With DFT (PBE), we obtain for a sheet of 1T-PtSe2 (space group P-3m1) (4 layers) (remark: doubtful) a density of states within about 0.2 eV of the Fermi energy of 0.173 states/eV per atom.
Calculations on a neutral vacant Al site in AlB2Fe2 (space group Cmmm) (25-atom supercell) with rSCAN yield a density of states within about 0.4 eV of the Fermi energy of 0.405 states/eV per atom, a spin polarisation in the vicinity of the Fermi level of -5.33 %, a net spin magnetisation per cell of 13.89 Bohr magnetons and a largest atomic spin magnetic moment of 1.555 Bohr magnetons.
Calculations on the (100) surface of O3SrZr (space group Pnma) (11.6 Å slab) with DFT (PBE) yield an E_vac − E_CBM of 2.2 eV.
Calculations on BCGeV (space group R3m) with DFT-LDA (remark: doubtful: it includes the strain energy of another functional's geometry) yield a formation energy of 0.2 eV per atom.
Calculations on a neutral vacant Zn site in CdLi2P2Zn (space group R3m) (24-site supercell, all Δμ = 0 relative to the elemental phases) with DFT-LDA (remark: doubtful: it includes the strain energy of another functional's geometry) yield an E_form of 2.3 eV.
Calculations on a neutral vacant Se site in GeS2Se2Sn (space group C2/m) (36-atom supercell) with rev-vdW-DF2 yield a calculated electronic gap between occupied and empty levels of 0.000 eV.
With r2SCAN meta-GGA, we obtain for Na4SiGeO6 (space group Cm) a harmonic mean of the directional hole effective masses of 3.977 m_e.
Calculations on F incorporated on the O sublattice in BCT-OZn (1 of 16 replaced) with DFT (PBEsol) yield a calculated largest gap near EF of 0.659 eV and a calculated electronic gap between occupied and empty levels of 0.000 eV. In the lab, undoped OZn (P63mc) shows a band gap of 3.3 eV (298 K).
With PW91, we obtain for NbO2 (space group I4_1/a) a calculated VBM–CBM gap of 0.2 eV. Measurements on NbO2 (distorted rutile (low-temperature tetragonal), I41/a) find a band gap of 0.57 eV (film, 20 nm, FTIR reflectance and transmittance).
With DFT (PBEsol), we obtain for Cu2CdSnS4 (space group Fmm2) a V/N of 21 Å³ per atom.
Calculations on Be2Pb2AsP3 (space group R3m) with DFT (PBEsol) yield a density of states within about 0.4 eV of the Fermi energy of 0.127 states/eV per atom.
Calculations on a neutral Bi-on-Se antisite (next to 3 Bi) in a sheet of BiSbSe3 (under +1.5% of biaxial strain in its plane, 35-atom cell) with RPBE yield a calculated largest gap near EF of 0.533 eV and a calculated electronic gap between occupied and empty levels of 0.000 eV.
Calculations on the (11-20) surface of Al2O3 (space group R-3) (7.2 Å slab) with DFT (PBE) yield an ionisation energy of 7.2 eV.
Calculations on a neutral vacant W site in Ta3W2 (space group Fmmm) (35-atom supercell) with r2SCAN meta-GGA yield an average outward relaxation of the first-neighbor shell around the defect of -0.032 Å and a maximum change in position of a host atom of 0.120 Å.
Calculations on O2Ti-II (space group Pbcn) with DFT-LDA yield a V/N of 10 Å³ per atom. In the lab, O2Ti (P42/mnm) shows a volume of 10.41 Å³/atom (diffraction).
With PBE0@PBE, we obtain for the (010) surface of As6Ga5In (space group Cm) (18.2 Å slab) a calculated minimum direct band gap of 1.966 eV.
With DFT (PBE), we obtain for a slab model of the (110) surface of AsIn (approx. thickness 9 Å, Sb instead of the outermost As) a mean nearest-neighbour distance of 2.690 Å, a thickness d from the bottommost to the topmost atom of 7.643 Å and a first-neighbor distance from a substitutional site to the film's host atoms of 2.802 Å.
Calculations on the (101) surface of SiZr2 (space group I4/mcm) (10.3 Å slab) with DFT (PBEsol) yield a density of states within about 0.2 eV of the Fermi energy of 0.790 states/eV per atom.
With r2SCAN meta-GGA, we obtain for the (010) surface of orthorhombic Cu2GeSe3 (space group Imm2) (11.9 Å film) (remark: doubtful) a density of states within about 0.2 eV of the Fermi energy of 0.126 states/eV per atom.
With DFT (PBEsol), we obtain for a sheet of Sn2H an E_vac − E_CBM of 4.1 eV.
With HSE06@PBE, we obtain for the (11-20) surface of GeSeSn2Te2 (space group P3m1) (6.5 Å slab) an E_vac − E_CBM of 4.0 eV.
Calculations on Al2GaIn2P5 (space group R3m) with SevenNet-0 (machine-learned potential) yield a C44 of 25.88 GPa.
Calculations on the (110) surface of Ni3Sn4 (space group C2/m) (7.6 Å film) with optB88-vdW yield an electron work function of 4.4 eV.
Calculations on the (010) surface of ordered AlP0.5Sb0.5 (space group Cm) (10.4 Å slab) with DFT-LDA yield an E_vac − E_CBM of 4.5 eV.